Simulation summary

We ran PBE on wurtzite CdSe (P63mc) and found that its cell volume per atom is 29.6 Å³ per atom. Measurements on CdSe (P63mc) find a volume of 28.05 Å³/atom (diffraction).

When Ge4 Si7 Sn1 (No. 8) (+1.5% uniaxial strain along [010]) is calculated with r2SCAN, the cell volume per atom is 22.2 Å³ per atom.

We ran PET-OMat-S (machine-learned potential) on β′-AgZn and found that its cell volume per atom is 16.1 Å³ per atom. Experimentally, AgZn (Pm-3m) has a volume of 15.72 Å³/atom (diffraction).

We ran PBE on Mn9 Nd3 Sb3 Si2 (No. 189) and found that its cell volume per atom is 17.6 Å³ per atom.

We ran PBE+D3(BJ) on ordered FeS0.25Te0.75 (No. 107) and found that its cell volume per atom is 19.3 Å³ per atom.

We ran rigid-ion Morse (force field) on Ge1 O6 Si2 (No. 21) (-1.6% biaxial strain in the (010) plane) and found that its cell volume per atom is 14.7 Å³ per atom.

We ran MACE-MPA-0 (machine-learned potential) on C1 N2 Nb2 Ta1 (No. 156) (+0.5% biaxial strain in the (0001) plane) and found that its cell volume per atom is 11.3 Å³ per atom.

We ran LDA on Ge3 S2 Se4 (No. 156) and found that its cell volume per atom is 20.6 Å³ per atom.